How well do first-principles methods describe Cs2SnAs2Se9 (P21)?

Volume: calculated: r²SCAN+rVV10 30.99 Å³/atom | measured: 31.02 Å³/atom (296 K, diffraction)